Calculated properties

At the r2SCAN, at 300 K with vibrations level, cubic FeCo7 [Fm-3m] shows a r2SCAN volume at 300 K including vibrational effects of 11.07 Å3/atom.
Experimentally, Y5Pb3 (P63/mcm) has a formation enthalpy of -519 kJ/mol, or -0.672 eV per atom (give or take 0.037, by direct synthesis calorimetry). At the r²SCAN level, hexagonal Y5Pb3 [P63/mcm] shows a formation enthalpy of -0.75 eV per atom.
According to r²SCAN, cubic IrO2 [Pa-3] has a site magnetic moment (max.) of 0.28 Bohr magnetons, a μ0M of 0.25 T, an absolute spin polarisation at the Fermi level of 22 % and an energy by which FM order is favored over the best competing order of 12 meV per magnetic atom.
According to r²SCAN, the (10-10) surface plane of hexagonal Li4MgAu [P6/mmm] has a surface energy of 0.57 J/m^2.
At the r²SCAN level, orthorhombic Sc3Ni2Zn3 [Cmcm] (spin-orbit: if heavy) shows an electrical resistivity of a square nanowire 8 nm wide at 300 K (r2SCAN, with any SOC correction) of 45.8 μΩ·cm.
According to r2SCAN+rVV10, hexagonal ordered GaTe0.5Se0.5 [P-6m2] has a density of 5.25 g cm⁻³, a signed distance to the hull of all other phases (positive above) of 32 meV atom⁻¹ and a crystal binding energy relative to isolated atoms of 3.33 eV per atom.
At the Boltzmann equation in PET-MAD, on a structure that the potential relaxed and DFT didn't level, Mg3WO6 [R-3] (temperature: 300) shows a directionally averaged lattice contribution to the thermal conductivity at 300 K (MLFF + BTE) of 3.39 W/(m·K), a phonon thermal conductivity in the direction of highest conductivity at 300 K from Boltzmann transport calculations with an ML potential of 3.47 W/(m·K), a smallest principal value of the MLIP-based BTE lattice thermal conductivity tensor at 300 K of 3.36 W/(m·K), a κL anisotropy (max/min) at 300 K from the phonon BTE with an ML potential of 1.03, an orientation-averaged phonon thermal conductivity at 300 K excluding phonon-isotope scattering (BTE with MLIP force constants) of 3.41 W/(m·K) and a mean frequency-normalised phonon linewidth at 300 K from MLIP-based Boltzmann transport of 3.66 %.
At the G0W0 with spin-orbit coupling level, Sr5(AsO4)3F [P63/m] shows a calculated energy gap of 7.36 eV.
According to Boltzmann equation in PET-OMat, on a structure that the potential relaxed and DFT didn't, monoclinic Li3Ni2SbO6 [C2/m] (temperature: 300) has a directionally averaged lattice contribution to the thermal conductivity at 300 K (MLFF + BTE) of 3.59 W/(m·K), a phonon thermal conductivity in the direction of highest conductivity at 300 K from Boltzmann transport calculations with an ML potential of 4.29 W/(m·K), a smallest principal value of the MLIP-based BTE lattice thermal conductivity tensor at 300 K of 2.26 W/(m·K), a κL anisotropy (max/min) at 300 K from the phonon BTE with an ML potential of 1.90, an orientation-averaged phonon thermal conductivity at 300 K excluding phonon-isotope scattering (BTE with MLIP force constants) of 3.61 W/(m·K) and a mean frequency-normalised phonon linewidth at 300 K from MLIP-based Boltzmann transport of 7.12 %.
At the r²SCAN level, cubic LiPd6Te [Fm-3m] shows a shear modulus G of 27 GPa and a Young modulus of 77 GPa.
At the phonons at Γ and the response to a field (r2SCAN+rVV10) level, orthorhombic ordered Bi2Se1.5S1.5 [Pmc21] shows a static dielectric constant εs (AMSET input) of 72.7 and an effective PO phonon energy ħω_PO of 21 meV.
At the r2SCAN's bands fitted to HSE06's (with spin-orbit coupling) level, AgZn2InS4 [I-4] (temperature: 600, bands: hse06, carriers: electrons, doping: 19) shows an Eg used (HSE06+SOC) of 2.09 eV.
At the r2SCAN+rVV10 level, tetragonal Sr2NbO4 [I4/mmm] shows a net spin moment of 0.00 μB/atom.
At the a thermal average over PBEsol's bands (fitted to HSE06's) level, tetragonal Li2BaSnTe4 [I-42m] shows an n-type conductivity effective mass from HSE06 bands of 0.339 m₀.
At the r²SCAN level, kesterite Ag2ZnGeS4 shows a proportion of the positive part of the thermal expansion coefficient α at 300 K cancelled by phonons with Grüneisen parameter γ < 0, from the r2SCAN functional of 19 %.
At the HSE06 level, hexagonal CsDyS2 [P63/mmc] (remark: 4f levels left out) shows a calculated Eg (direct) of 3.74 eV and a calculated Eg (with SOC) of 3.01 eV.
According to ensemble Monte Carlo (on r2SCAN's valleys corrected by HSE06), monoclinic Ag2InGaO4 [P2/m] (bands: hse06, direction: fastest, kelvin: 600, field: 100, length: 50) has a longitudinal electron mobility (∥ E, Monte Carlo, 600 K) of 110 cm² V⁻¹ s⁻¹.
According to r2SCAN+rVV10, tetragonal In4Sb3Se [I-42m] has a density of 5.44 g cm⁻³, a signed distance to the hull of all other phases (positive above) of 103 meV atom⁻¹, a crystal binding energy relative to isolated atoms of 2.92 eV per atom and a D(EF) of 0.26 per eV per atom.
As measured, HfTiO4 (orthorhombic alpha-PbO2 type, disordered, Pbcn) has a formation enthalpy of -2034 kJ/mol, or -3.513 eV/atom (powder, 298 K, oxide-melt solution calorimetry with tabulated oxide enthalpies). According to GGA-PBEsol, orthorhombic ordered Hf0.5Ti0.5O2 [P21212] (compare: mixture) has a GGA-PBEsol atomic volume of 11.15 Å3/atom and a PBEsol formation enthalpy ΔHf at 0 K of -3.293 eV per atom.
According to GGA-PBEsol, hexagonal BaPt [P63/mmc] has a bulk modulus K of 58 GPa.
According to r²SCAN, monoclinic RbCuHfTe3 [P21/m] has a net spin moment of 0.00 μB/atom.
At the r²SCAN level, Li2ZnNb4O12 [P1] shows a density of 4.94 g cm⁻³, a signed distance to the hull of all other phases (positive above) of 34 meV atom⁻¹ and a crystal binding energy relative to isolated atoms of 6.09 eV per atom.
At the r²SCAN level, HoMn2PN [Cmcm] shows an intermediate principal plasma energy normalized to the largest of 0.97, an α_sol (flat surface) of 54 %, a visible light transmission (VLT) at 200 nm film thickness of 0.00 %, a plasmonic FOM (−Re ε/Im ε) at 555 nm of 0.00, a reflectance (555 nm) of 42 % and a variation of reflectance R with polarisation at 555 nm of 10 points.
According to r²SCAN, hexagonal HfVP [P-62m] has a density of 9.56 g cm⁻³, a signed distance to the hull of all other phases (positive above) of 58 meV atom⁻¹, a crystal binding energy relative to isolated atoms of 5.92 eV per atom and a D(EF) of 0.307 per eV per atom.
According to G₀W₀@r2SCAN, orthorhombic ScRh2Sn2 [Pmmn] has a G0W0 quasiparticle lifetime of electrons 2 eV above the Fermi level of 11.3 fs, a single-shot GW inelastic MFP of excited electrons at 2 eV of 3.6 nm, a single-shot GW inelastic MFP of excited electrons at 5 eV of 1.1 nm, a τh at 2 eV (G₀W₀) of 8.2 fs and a hole λ_inel (2 eV, G₀W₀) of 1.5 nm.
At the r²SCAN level, the (011) surface plane of orthorhombic Mn3Rh13 [Amm2] shows a surface energy of 2.29 J/m^2.
Measurements on Sr3MgGeN4 (Pnna) find a volume of 16.37 Å³/atom (diffraction). According to r²SCAN, orthorhombic Sr3MgGeN4 [Pnna] has a volume per atom of 16.4 Å3/atom.
In experiments on Sr2VO4 (I4/mmm), the volume is 13.22 Å³/atom (diffraction). At the HSE06 level, Sr2VO4 [Fd-3m] shows a volume per atom of 15.1 Å3/atom.
At the Boltzmann equation in r2SCAN+U level, rhombohedral MgVO2 [R-3m] (remark: without scattering by spins) shows a lattice thermal conductivity anisotropy κ_max/κ_min at 300 K (r2SCAN+U, BTE) of 1.09, a smallest principal value of the lattice thermal conductivity tensor at 300 K from the Boltzmann transport equation with r²SCAN+U of 30.14 W/(m·K), a directionally averaged κL at 300 K (BTE, r2SCAN+U) of 31.00 W/(m·K) and a mean phonon thermal conductivity κph at 300 K and 20 nm grain size calculated using r2SCAN with a Hubbard U correction of 11.6 W/(m·K).
At the derived from displacements and Berry phases for the dielectric response (r2SCAN+U) level, triclinic BiNiO3 [P-1] shows a mean wavenumber of the polar vibrational modes of 149 cm⁻¹.
According to r²SCAN, monoclinic CsNbSBr4 [C2] has a density of 3.95 g cm⁻³, a signed distance to the hull of all other phases (positive above) of 15 meV atom⁻¹ and a crystal binding energy relative to isolated atoms of 3.56 eV per atom.
As measured, Ta2N (hexagonal) has a resistivity of 263 μΩ cm. At the the Boltzmann equation for a metal (on r2SCAN's electron-phonon coupling, with PBEsol's spin-orbit correction) level, trigonal Ta2N [P-3m1] shows an electron λ_mfp (300 K, r2SCAN, any SOC correction applied) of 5.5 nm, an intrinsic (phonon-limited) resistivity ρ at 300 K of 19.30 μΩ·cm, an electrical resistivity of a square nanowire 8 nm wide at 300 K (r2SCAN, with any SOC correction) of 22.5 μΩ·cm, a Drude relaxation time at 300 K (r2SCAN, with any spin-orbit correction) of 6.7 fs, a maximum-to-minimum directional resistivity ratio from r2SCAN with any spin-orbit coupling correction of 1.82 and a phonon-limited resistivity at 300 K along the most conductive direction (r2SCAN, with any spin-orbit correction) of 13.52 μΩ·cm.